When Li2HfI6 in P-31m is calculated with DD-r2SCANH, the calculated band gap is 3.94 eV.

When ScPtNiSn in F$\bar{4}$3m, cubic is calculated with MS2, the N(E) within ~0.2 eV of E$_{F}$ is 0.551 states/eV per atom and the average electron speed at the Fermi level is 4.812 10⁵ m/s.

We ran DFT (r2SCAN) on CdZn$_{6}$S$_{7}$ in R3m, rhombohedral (sheared by +1.8% between the [11$\bar{2}$0] and [0001] axes) (remark: without LO-TO splitting) and found that its highest optical phonon frequency at Γ is 348 1/cm.

When K$_{2}$CdSnS$_{4}$ in C2, monoclinic (+0.8% strain applied along the [010] axis) is calculated with DFT (r2SCAN) (remark: without LO-TO splitting), the highest optical phonon frequency at Γ is 351 1/cm.

When K3ClBr2 in P-3m1 (at 0.5 GPa) is calculated with DD-RSH-CAM, the calculated band gap is 8.01 eV.

When LaFBrI in R3m is calculated with HSE06+D3, the atomic volume is 29.8 Å3/atom.

We ran MACE-MPA-0 (machine-learned potential) on ordered CsK$_{0.5}$Rb$_{0.5}$Se in P$\bar{4}$m2, tetragonal and found that its lowest zone-centre optic mode frequency (negative when imaginary) is 43.88 1/cm.

We ran DFT (r2SCAN) on ordered Sc$_{0.5}$In$_{0.25}$Ga$_{0.25}$N in P3m1, trigonal (-0.8% strain applied along the [0001] axis) and found that its lattice constant a is 3.474 Å, its lattice parameter c is 10.68 Å, its crystal density is 4.916 g/cm³, its average distance from each atom to its closest neighbor is 2.054 Å, its minimum first-shell coordination distance d$_{min}$ of In is 2.130 Å and its maximum distance from In to its first-shell neighbors is 2.211 Å.

We ran OFR2 on Hf5ZrRh4Cu2 in I4/mmm and found that its N(E) within ~0.4 eV of E$_{F}$ is 0.760 states/eV per atom and its formation energy referenced to the P4/mmm phases of Hf$_{3}$Rh$_{2}$Cu and Zr$_{3}$Rh$_{2}$Cu is 7.603 meV atom⁻¹.

We ran DFT (LDA) on ordered CdSiP$_{1.5}$As$_{0.5}$ in C2, monoclinic and found that its atomic volume is 21.2 Å3/atom.

We ran MACE-MPA-0+D3(BJ) (machine-learned potential) on R-Nb$_{2}$O$_{5}$ (+1% strain applied along the [010] axis) and found that its atomic volume is 14.5 Å3/atom. In the lab, unstrained Nb2O5 (C2/m) shows a volume of 14.64 Å³/atom (diffraction).

We ran HLE17 on B$_{4}$PAsSb$_{2}$ in Pmm2, orthorhombic and found that its electron band mass is 0.38 m₀.